Formula & Space group & Case & expt. & Theory & Remark & Result \\
\hline
TiTa7Al2C6 & P3m1 & (0001) biaxial strain, ε = -1.5% & - & PET-OMAD-S (machine-learned potential) & - & mean atomic volume 12.3 Å³/atom \\
Zn6SeS2Te3 & P31m & - & - & PBEsol & - & mean atomic volume 24.0 Å³/atom \\
Sn2GePb & Pmm2 & - & - & SCAN & - & mean atomic volume 33.4 Å³/atom \\
HfSSe & P2/m & (100) biaxial strain, ε = +3% & - & PBE+D3(BJ) & - & d_max from Se to its first coordination shell 2.684 Å; out-of-plane strain ε⊥ for the (100) orientation -1.258 % \\
InGa2N3 & P3m1 & +3% biaxial strain in the (0001) plane & - & GFN1-xTB (tight binding) & - & strain energy 13.07 meV per atom; average in-plane stress (tensile positive) 4.723 GPa \\
MgCdZnO3 & P3m1 & - & - & PBE & without LO-TO splitting & highest optical phonon frequency at Γ 507 cm-1 \\
MnFe4Co3 & Pm & under uniaxial strain of -1.5% in the [001] direction, other dimensions fixed & - & PBE & - & density of states within about 0.2 eV of the Fermi energy 0.897 states/eV per atom; spin polarization near the Fermi level 4.13 %; highest spin moment of any atom 2.556 μ_B \\
WTiS3Se & - & sheet & - & r2SCAN & - & avg. NN distance rNN 2.430 Å; vertical height h between the lowest and highest atoms 3.215 Å; lattice constant a 3.271 Å; unit-cell parameter b 5.769 Å; mean distance between the titanium site and the 6 closest atoms 2.465 Å \\
L12 Fe3Ni & - & under uniaxial strain of +1% in the [001] direction, other dimensions fixed & - & PBE & - & net spin moment 1.83 μ_B/atom \\
NaLuTi2O6 & Amm2 & 5 GPa & - & AM05 & - & mh* (harmonic average over directions) 1.436 m_0 \\
Nb2C & P-3m1 & on the lattice of Sc2C & - & PBE & - & density of states within about 0.2 eV of the Fermi energy 0.939 states/eV per atom; mean magnitude of the group velocity on the Fermi surface 2.156 10⁵ m/s \\
SnGeO4 & P-421m & +3.38% shear strain between [100] and [001] & - & rigid-ion Morse (force field) & - & strain energy 5.313 meV per atom; tangential stress 4.733 GPa \\
SnSi5 & P3m1 & - & - & PET-MAD-S 1.6 (machine-learned potential) & - & min. optical phonon freq. at Γ (imag. as negative) 69.09 cm-1 \\
Na2As2SnS6 & P-3 & - & - & SevenNet-0 (machine-learned potential) & - & mean atomic volume 23.8 Å³/atom \\
MnWPAs & P3m1 & - & - & MACE-MPA-0 (machine-learned potential) & not the ground state & bulk modulus 171 GPa \\
TiNiSi2 & P4/mmm & - & - & PBE & - & density of states within about 0.2 eV of the Fermi energy 0.483 states/eV per atom; mean magnitude of the group velocity on the Fermi surface 4.244 10⁵ m/s \\
BaCdF2Cl2 & R-3m & on the lattice of BaHgF2Cl2 & - & PET-OMAD-S+D3(BJ) (machine-learned potential) & without LO-TO splitting & highest optical phonon frequency at Γ 338 cm-1 \\
delta′-LiAl3 & Pm-3m & - & - & PBEsol & - & density of states within about 0.2 eV of the Fermi energy 0.321 states/eV per atom; mean magnitude of the group velocity on the Fermi surface 11.58 10⁵ m/s; unscreened plasma energy averaged over polarisation directions 8.694 eV; direction-averaged ρλ 8.071 10⁻¹⁶ Ω m² \\
AgInCuSn & Pm & under uniaxial strain of -2% in the [001] direction & - & PBEsol & - & mean atomic volume 19.4 Å³/atom \\
AgCuAs2S2 & Pmn21 & - & - & PBEsol & - & lattice constant a 3.809 Å; unit-cell parameter b 11.69 Å; c-axis lattice parameter 5.594 Å; ρ_calc 5.137 g/cc; avg. NN distance rNN 2.301 Å; minimum first-shell distance around Ag 2.466 Å \\
protactinium(IV) chloride & I41/amd & - & - & PBEsol & - & theoretical E_gap 0.00 eV \\
MgZnO2 & P-4m2 & (001) biaxial strain, ε = -0.75% & - & PBE+U+D3(BJ) & - & average ε∞ 3.699 \\
ilmenite zinc tin trioxide & - & (0001)-plane biaxial strain: +3%, cell clamped out of plane & - & LDA & doubtful & mh* (harmonic average over directions) 2.722 m_0 \\
LuPdIn & P-62m & - & a = 7.62, c = 3.692 Å (room-temperature powder XRD) & r2SCAN & - & lattice constant a 7.627 Å; c-axis lattice parameter 3.713 Å; ρ_calc 10.55 g/cc; avg. NN distance rNN 2.837 Å; minimum first-shell distance around In 2.733 Å; d_max from In to its first coordination shell 2.848 Å \\